First-principles data

Cu2TlSe2 (No. 139) (+3% uniaxial strain along [100]) was studied in r2SCAN, where its V/N equals 21.6 Å³ per atom. Ba3Cr2O5F2 (No. 139) was studied in PBE+U, where its V/N equals 15.1 Å³ per atom. Within PBEsol, Na9Ga4 (No. 63) is found to have a V/N of 25.8 Å³ per atom. Within WC, LiInHf2O6 (No. 146) (-2% uniaxial strain along [0001]) is found to have a V/N of 12.0 Å³ per atom. Within PBE, Sc3InO6 (R3) is found to have a V/N of 12.3 Å³ per atom. Within MACE-MPA-0+D3(BJ) (machine-learned potential), Hf3ZrO8 (No. 38) (-0.8% biaxial strain in the (001) plane) is found to have a V/N of 11.0 Å³ per atom. VNiSi (No. 216) was studied in LDA, where its V/N equals 13.0 Å³ per atom. TaWC2 (No. 12) (-0.75% biaxial strain in the (001) plane) was studied in LDA, where its V/N equals 10.4 Å³ per atom. ScTaO4 (P-4m2) was studied in SevenNet-0 (machine-learned potential), where its V/N equals 10.7 Å³ per atom. SnSb2Te4 (R-3m) was studied in rev-vdW-DF2, where its V/N equals 32.6 Å³ per atom. Experimentally, it has a volume of 31.94 Å³/atom (diffraction). Within CHGNet 0.3.0 (machine-learned potential), Ga5PAs4 (No. 160) (-1% biaxial strain in the (0001) plane) is found to have a V/N of 22.8 Å³ per atom. InAlP2 (No. 160) (+2% biaxial strain in the (0001) plane) was studied in PET-OMat-S (machine-learned potential), where its V/N equals 24.2 Å³ per atom.